Simulation summary

Compound & Symmetry & Case & experiment & Functional & Remark & Result \\
\hline
AlB2-type TiU₂ & - & - & - & r2SCAN & without LO-TO splitting & maximum zone-center phonon frequency (no LO-TO splitting) 232 cm^-1 \\
GaLuO₃ & R3m & - & - & PBEsol & - & CBM effective mass 0.24 m₀ \\
AlGaIn₈P₆Sb₄ & C2 & shear strain of +4.5% between the [100] and [010] directions & - & r2SCAN & - & energy relative to the unstrained structure 6.763 meV/atom; shearing stress (τ) 1.716 GPa \\
RaSrCaFeO6 & F-43m & - & - & r²SCAN+rVV10 & - & density of electronic states g(E) within roughly 0.2 eV on either side of the Fermi level 0.411 states/eV per atom; spin polarisation near the Fermi level -99.93 %; largest single-site spin moment (m_max) 2.378 μ_B \\
Br₂LiO₄Sb₃ & Amm2 & +1% biaxial strain parallel to (100) & - & HSE06 & - & maximum first-shell Br–neighbour separation r_max 4.414 Å; strain along the (100) plane normal -0.174 % \\
FeNi₂Pd₆ & Fmmm & +1.2% biaxial strain parallel to (001) & - & PBEsol & - & average volume per atom 13.5 Å³/atom \\
Mo₂Se₃Te₃Ti & P3m1 & lattice parameters set to Zr₂TiSe₃Te₃ values & - & r²SCAN+rVV10 & - & theoretical bandgap energy 0.00 eV \\
Co₃FeMnNi₃ & P4mm & +3.6% biaxial strain parallel to (001) & - & MEAM (force field) & - & average volume per atom 11.6 Å³/atom \\
Al₄AsInSb₄ & I4̄ & - & - & HSE06 & doubtful & CBM effective mass 0.30 m₀ \\
As₄Ba₂Cr₄N & Pmmm & ferromagnetic order & - & SCAN+rVV10 & doubtful: it includes the strain energy of another functional's geometry & enthalpy of formation -0.67 eV atom⁻¹ \\
AsCa & Fm3̄m & - & - & MS-PBEl & - & enthalpy of formation -0.73 eV atom⁻¹ \\
InTi₃ & P4/mmm & - & - & PBEsol & doubtful & average Fermi velocity 1.925 10⁵ m/s \\
monoclinic Ba₂BiO₆Ta & - & +3% biaxial strain parallel to (010) & - & PBEsol & doubtful & orientationally averaged effective hole mass (harmonic average) 0.443 m₀ \\
Pt6CuSb & I4/mmm & - & - & HSEsol & - & theoretical bandgap energy 0.00 eV \\
Al₃Cu₂ & P3̄m1 & +1.6% biaxial strain parallel to (101̄0) & - & PBEsol+D3 & - & density of electronic states g(E) within roughly 0.2 eV on either side of the Fermi level 0.276 states/eV per atom \\
niobium gallium carbide MAX phase & P6₃/mmc & - & - & AM05 & doubtful: it includes the strain energy of another functional's geometry & enthalpy of formation -0.61 eV atom⁻¹ \\
BePb3S4 & P-43m & on the lattice of BeCd3S4 & - & PBEsol & - & theoretical bandgap energy 0.00 eV \\
AlO₆Pb₂Ta & P4/mmm & - & - & evGW@r²SCAN & - & theoretical bandgap energy 3.24 eV \\
MnAlSi & Pnma & - & - & PBEsol & without LO-TO splitting & maximum zone-center phonon frequency (no LO-TO splitting) 510 cm^-1 \\
BaLuO₈P₂ & P3̄m1 & at a pressure of 4 GPa & - & HSE06 & - & average volume per atom 15.0 Å³/atom \\
Au₅Li₄ & I4/mmm & - & - & LAK & - & theoretical bandgap energy 0.00 eV \\
Au₃Cu & Pmmn & - & Au3Cu (Pm-3m): volume 15.58 Å³/atom (diffraction) & PBEsol & - & average volume per atom 15.7 Å³/atom \\
C₂₂H₂₄Te₄ & P1̄ & - & - & r²SCAN+rVV10 & doubtful & CBM effective mass 3.97 m₀ \\
AlAsInP & P3m1 & - & - & PET-MAD-S 1.6+D3(BJ) (machine-learned potential) & - & average volume per atom 23.9 Å³/atom \\